First-principles data

FrBrCl (C2/m) (at 3 GPa) was studied in r2SCAN, where its lowest optical phonon frequency at Γ (imaginary shown as negative) equals 20.43 cm^-1, its average high-frequency dielectric constant equals 3.674 and its static refractive index n(0) averaged over directions equals 1.917. VNiC (P6̄2m, No. 189) was studied in HSE06, where its magnetization M equals 0.33 μ_B/atom. Ge₃Si₃C₂ (Pmm2, No. 25) (external pressure of 6 GPa) was studied in PBEsol, where its mean atomic volume equals 15.0 Å³/atom. SbS₂ (C2/m, No. 12) was studied in r2SCAN+D3(BJ), where its lowest optical phonon frequency at Γ (imaginary shown as negative) equals 21.80 cm^-1. matlockite-type SrFBr (P4/nmm) was studied in revM06, where its mean atomic volume equals 22.1 Å³/atom. Hf₂ZrSiO₈ (I4̄, No. 82) was studied in DSH, where its calculated band gap Eg equals 7.12 eV. Within PBEsol, NiCoO₂ (R3̄m, No. 166) (+3.6% (0001) biaxial strain) is found to have a lowest optical phonon frequency at Γ (imaginary shown as negative) of 190.0 cm^-1. Within LDA, HfNi₆Al (P4/mmm, No. 123) is found to have a mean atomic volume of 11.3 Å³/atom. Within PET-MAD-S 1.6 (machine-learned potential), Cd4SnSe5 (I4/mmm) (+1% uniaxial strain along [110]) is found to have a lowest optical phonon frequency at Γ (imaginary shown as negative) of 30.52 cm^-1. Sr2Ca2Bi2S (I4/mmm) was studied in TASK, where its mh* (harmonic average over directions) equals 0.411 m_e. Y₂SiTe (I4₁/amd, No. 141) (at the lattice parameters of Y₂SiSe) was studied in HSE06, where its calculated band gap Eg equals 0.00 eV. Within HSE06, Cr₃Ge (Pm3̄m, No. 221) is found to have an average DOS within approximately ±0.2 eV of the Fermi level of 0.682 states/eV per atom and a ⟨vF⟩ of 3.689 10⁵ m/s. Within HSE06, chalcopyrite ZnSnAs2 (I-42d) (+0.5% biaxial strain in the (001) plane) is found to have a calculated band gap Eg of 0.61 eV. As measured, unstrained ZnSnAs2 (I-42d) has a band gap of 0.7 eV (polycrystal, thermal gap from Arrhenius slope of high-temperature conductivity). In₅NAs₃Sb (R3m, No. 160) was studied in r2SCAN (remark: without LO-TO splitting), where its highest Γ-point phonon frequency equals 507 cm^-1. Cd2PbSSeTe (I4mm) was studied in r2SCAN, where its theoretical density equals 7.157 g/cm³, its average nearest-neighbor distance equals 2.856 Å, its length of lattice vector a equals 4.195 Å, its c-axis lattice parameter equals 17.68 Å and its Cd-site bond length averaged over the 6 nearest neighbours equals 2.947 Å. Sn₃C₃Pb₂ (R3m, No. 160) was studied in rev-vdW-DF2, where its mean atomic volume equals 22.3 Å³/atom.